First-principles data

Pb₂ZrTiO₆ [Pmm2, no. 25] | PBE0 | computed band gap 4.3 eV
CuCr₂Se₄ [Fd-3m, no. 227], under uniaxial strain of +0.8% in the [001] direction | PBE | computed band gap 0.0 eV [measured: unstrained CuCr2Se4 (spinel, Fd-3m): band gap 0 eV (metallic, no gap)]
Ge₂As₂Te₅ [P-3m1, no. 164] | LDA | computed band gap 0.2 eV
hexagonal diamond Si | LDA | computed band gap 0.3 eV [measured: optical gap 1.2 eV (4H, single crystal)]
CaPdOS [Pmmm] | PBE | computed band gap 0.0 eV
4H-SiC, +1% isotropic strain within the (10-10) plane | PBE0@PBE | computed band gap 3.6 eV [measured: unstrained SiC (4H, P63mc): band gap 3.3 eV (approximate)]
Zn7S4Se3 [R3m] | PBE | computed band gap 1.3 eV
Sr₂ZrSnO₆ [I4/m, no. 87] | PBEsol0 | computed band gap 6.2 eV
beta-Sn₃N₄ | HSE06@PBE | computed band gap 1.3 eV [measured: Sn3N4 (γ, spinel, Fd-3m): band gap 1.6 eV (direct, approximate)]
YScAuGa [P-43m, no. 215] | HSE06 | computed band gap 0.0 eV
ilmenite CdSnO₃ [R-3, no. 148], under uniaxial strain of +2.4% in the [0001] direction, other dimensions fixed | HSE06@PBE | computed band gap 2.6 eV [measured: unstrained CdSnO3 (ilmenite, R-3): band gap 3.07 eV]
CuAgCl₂ [P-4m2, no. 115] | PBE | computed band gap 0.4 eV
HfTiV₂O₈ [Imm2, no. 44], -0.8% isotropic strain within the (001) plane | LAK | computed band gap 0.0 eV
ScSi2TaO8 [I-4m2], -1% uniaxial strain along [001] | HSE06 | computed band gap 5.2 eV
ordered Sc₀.₅Ga₀.₅N [P3m1, no. 156] | HSEsol | computed band gap 3.4 eV
wurtzite CdSe [P63mc], -0.8% biaxial strain in the (11-20) plane | PBEsol | computed band gap 0.5 eV [measured: unstrained CdSe (P63mc): band gap 1.8 eV (295 K)]
RhCu [P-6m2, no. 187] | PBEsol | computed band gap 0.0 eV
Ta₂W₂Ge₃Si₅ [Pm, no. 6], under uniaxial strain of +3.6% in the [001] direction | PBEsol | computed band gap 0.0 eV
NaMg₄LaP₄ [P2/m, no. 10] | HSE06@PBE | computed band gap 1.6 eV
La₂FeTiS₆ [Fm-3m, no. 225], 6 GPa | r2SCAN | computed band gap 0.2 eV
BaSrZr₂O₆ [R3m, no. 160] | r2SCAN | computed band gap 3.9 eV
Al₄PSbAs₂ [I-4, no. 82], +2.4% isotropic strain within the (110) plane | PBEsol | computed band gap 0.8 eV
InAlO₃ [R3c, no. 161], in the BiAlO₃ lattice | PBEsol | computed band gap 1.9 eV
tetragonal SrRuO₃ [I4/mcm, no. 140], under uniaxial strain of +1.2% in the [100] direction | WC | computed band gap 0.0 eV [measured: unstrained SrRuO3 (phase not stated): band gap 0 eV (metallic, no gap)]
Sr₂ZrTiO₆ [I4/m, no. 87], under uniaxial strain of -2.25% in the [110] direction | HSE06 | computed band gap 4.2 eV
cubic BN, +1% isotropic strain within the (001) plane | PBE0 | computed band gap 6.3 eV [measured: unstrained BN (zinc blende, F-43m): band gap 6.2 eV (soft x-ray emission spectroscopy)]
W2MoGeSi5 [Fmm2] | PW91 | computed band gap 0.0 eV
Li₄MoCrO₈ [Amm2, no. 38], under uniaxial strain of -1.6% in the [010] direction | PBEsol | computed band gap 2.7 eV
Al₃PAs₂ [P3m1, no. 156], +1% biaxial (0001) strain at constant perpendicular cell length | GW (G0W0 from PBE) | computed band gap 2.1 eV
Ba2ZnOsO6 [Fm-3m] | r2SCAN | computed band gap 0.0 eV
Al2PAs [Pmn21], +1.6% biaxial strain in the (001) plane | HSE06 | computed band gap 2.3 eV
BiSbO₄ [Cmmm, no. 65] | GW (G0W0 from PBE) | computed band gap 1.6 eV